Simulation summary

According to r2SCAN+U, manganous bromide (MnBr₂) in P1̄ has an atomic volume of 29 Å³/atom.

According to DFT-PBE, nickel diphosphide (NiP₂) in Pnnm has a magnetic moment per atom of 0.0 μB per atom.

According to DFT-PBE, rock-salt potassium iodide has an atomic volume of 46 Å³/atom. Measurements on it find a volume of 43.78 Å³/atom (diffraction).

At the DFT-r2SCAN level, Zr2Cu in I4/mcm shows a mass density of 7.17 g cm⁻³, a formation energy ΔE_cp relative to the most competing phases of 18 meV per atom, an energy of cohesion of 5.20 eV atom⁻¹ and an electronic density of states at the Fermi level N(E_F) of 1.30 per eV per atom.

At the r2SCAN+U level, MnVAsO₆ in P312 shows a lower of the donor d fraction at the top of the valence band and the acceptor d fraction at the bottom of the conduction band of 46 %.

At the DFT-PBEsol level, Tl₂Hg₂CdTe₄ in C2 shows an atomic volume of 31 Å³/atom.

At the HSEsol level, RbTaBr₆ in F4̄3m shows a magnetic moment per atom of 0.0 μB per atom.

At the the free ion's multiplets level, Heusler GdAu₂In shows a 300 K effective moment of the f-block ion in the free-ion limit of 7.9 Bohr magnetons.

At the r2SCAN+U level, Cr(SO₄)Cl in C2/c shows an E_form of -1.7 eV atom⁻¹.

According to DFT-r2SCAN, SrAu₂Ge₂ in I4/mmm has an E_form of -0.4 eV atom⁻¹.

At the DFT-PBEsol level, Mg₃Co₈Ni₁₂B₆ in Fm3̄m shows a mass density of 7.66 g cm⁻³ and an electronic density of states at the Fermi level N(E_F) of 0.97 per eV per atom.

At the DFT-r2SCAN level, Sc₇Cl₁₂ in R3 shows a mass density of 2.82 g cm⁻³ and an energy of cohesion of 4.40 eV atom⁻¹.

According to DFT-r2SCAN, Sc₂Ni₆Be₁₁ in R3̄m has an atomic volume of 10 Å³/atom.

According to r2SCAN fit to orders, Monte Carlo, RbPdCrF₆ in F4̄3m (transition: Curie) has a Curie point from a fit to magnetic orderings of 148 K.

According to r2SCAN+rVV10, EuCl2 in Fm-3m has a mass density of 4.52 g cm⁻³, a formation energy ΔE_cp relative to the most competing phases of 24 meV per atom and an energy of cohesion of 4.49 eV atom⁻¹. When EuCl2 (PbCl2 type, Pnma) is measured, the density is 4.9 g/cm³ (298 K, X-ray diffraction).

According to DFT-r2SCAN, hexagonal dimanganese phosphide has an E_form of -0.5 eV atom⁻¹.

According to r2SCAN+rVV10, CaBiO₂Cl in I4mm has a magnetic moment per atom of 0.0 μB per atom.

At the DFT-r2SCAN level, Rb₂Pb₂O₃ in I2₁3 shows an atomic volume of 24 Å³/atom.

At the DFT-r2SCAN level, Ir2B3 in C2/m shows a mass density of 13.74 g cm⁻³, a formation energy ΔE_cp relative to the most competing phases of 98 meV per atom, an energy of cohesion of 6.67 eV atom⁻¹ and an electronic density of states at the Fermi level N(E_F) of 0.30 per eV per atom.

At the DFT-HSE06 level, CsRbBr2 in R-3m shows a calculated bandgap energy of 5.5 eV.

According to r2SCAN+U, CoMnI₄ in P222₁ has an E_form of -0.6 eV atom⁻¹.

At the DFT-r2SCAN level, PdSiBr₇ in P1̄ shows a mass density of 3.82 g cm⁻³, a formation energy ΔE_cp relative to the most competing phases of 23 meV per atom and an energy of cohesion of 2.66 eV atom⁻¹.

According to r2SCAN+rVV10, caesium tribromide (CsBr₃) in I4/mcm has a magnetic moment per atom of 0.0 μB per atom.

At the DFT-PBE level, HfPd₃ in Pm3̄m shows a magnetic moment per atom of 0.0 μB per atom.